Pt in Fm-3m, (111) surface, 15.9 Å film
functional: DFT-PBE
WF: 5.64 eV
measured: work function = 6.08 eV ((111) face)

MgSnGe4O6 in Pmm2
functional: DFT (r2SCAN)
me*: 0.43 m_0